Within DFT (r2SCAN), tetragonal HfSb2 (P4/nmm) is found to have a density of states within about 0.4 eV of the Fermi level of 0.330 states/eV per atom. NiPtAl4 (P4/mmm) (1 + 1 superlattice) was studied in SCAN, where its density of states within about 0.4 eV of the Fermi level equals 0.399 states/eV per atom. RhPtAg (P2/c) (2 + 2 superlattice) was studied in DFT (r2SCAN), where its density of states within about 0.4 eV of the Fermi level equals 1.133 states/eV per atom, its shear modulus (Hill average) equals 68.64 GPa, its Young's modulus (Hill average) equals 184.7 GPa, its Poisson's ratio (Hill average) equals 0.345, its longitudinal speed of sound in a polycrystal equals 4.448 km/s and its transverse speed of sound in a polycrystal equals 2.162 km/s. tetragonal AlInTiHf (P4mm) was studied in HSE12s+SOC, where its density of states within about 0.4 eV of the Fermi level equals 0.568 states/eV per atom. Within DFT (PBEsol), V2Ru3Ir3 (R-3m) (2 + 2 superlattice) is found to have a density of states within about 0.4 eV of the Fermi level of 0.810 states/eV per atom. Measurements on CrB2 (P6/mmm) find an ordered moment of 0.5 μB (hexagonal C32 (AlB2-type), single crystal, for Cr, neutron scattering). Within BEEF-vdW, AlB2-type CrB2 is found to have a density of states within about 0.4 eV of the Fermi level of 0.680 states/eV per atom, a spin polarisation near the Fermi level of 42.70 % and a largest spin moment on one atom of 1.222 μB. Within DFT (r2SCAN), HfRhPdAg (Pmmm) is found to have a density of states within about 0.4 eV of the Fermi level of 0.281 states/eV per atom. orthorhombic AuAg (Pmma) (1/1 superlattice) was studied in r2SCAN-L, where its density of states within about 0.4 eV of the Fermi level equals 0.291 states/eV per atom. B2 IrAl (Pm-3m) was studied in DFT-LDA, where its density of states within about 0.4 eV of the Fermi level equals 0.358 states/eV per atom. tetragonal ordered InSe0.5S0.5 (P4/mmm) (1/1 superlattice) was studied in DFT-LDA, where its density of states within about 0.4 eV of the Fermi level equals 0.442 states/eV per atom. Within LAK, CrNi3 (P4/mmm) is found to have a density of states within about 0.4 eV of the Fermi level of 1.380 states/eV per atom. Within hybrid DFT (HSE06), rhombohedral Sc2AsBi (R-3m) is found to have a density of states within about 0.4 eV of the Fermi level of 0.160 states/eV per atom. Within MS-PBEl, IrRuO4 (P21) (2 + 2 superlattice) is found to have a density of states within about 0.4 eV of the Fermi level of 0.535 states/eV per atom. Measurements on CoMnGe (P63/mmc) find an ordered moment of 2.4 μB (hexagonal Ni2In-type, for Mn, NMR). Within hybrid DFT (HSE06), hexagonal CoMnGe (P6_3/mmc) is found to have a density of states within about 0.4 eV of the Fermi level of 0.240 states/eV per atom, a spin polarisation near the Fermi level of -3.11 % and a largest spin moment on one atom of 3.770 μB. Within DFT (PBEsol), trigonal Bi2Sc3Te (P-3m1) is found to have a density of states within about 0.4 eV of the Fermi level of 0.448 states/eV per atom. Within SCAN+rVV10, cubic Al2Ni (Fm-3m) is found to have a density of states within about 0.4 eV of the Fermi level of 0.407 states/eV per atom.